DFT results

compound; space group; method; remark; calculated energy gap [eV]; measured
copper aluminum sulfide; Pna2₁, no. 33; hybrid DFT (HSE06); -; 3.34; CuAlS2 (chalcopyrite, I-42d): band gap = 3.5 eV (298 K)
HoWO₄Br; P-1, no. 2; GW (G₀W₀@r2SCAN); 4f levels left out; 5.09; -
ZnGaON; Pmn21; hybrid DFT (HSE06); -; 2.57; -
ZnNi₃O₄; I4/mmm, no. 139; hybrid DFT (HSE06); -; 3.84; -
SrLaAlGeO₆; F-43m, no. 216; hybrid DFT (HSE06); -; 5.22; -
cotunnite-type europium difluoride; -; hybrid DFT (HSE06); -; 3.15; -
ordered Mg₀.₂₅Zn₀.₇₅Te; I-42m, no. 121; hybrid DFT (HSE06); -; 2.40; Mg0.25Zn0.75Te (alloy, F-43m): band gap = 2.4 eV (UV-vis-NIR transmittance)
NaTlF₄; P4/mmm, no. 123; hybrid DFT (HSE06); -; 4.01; -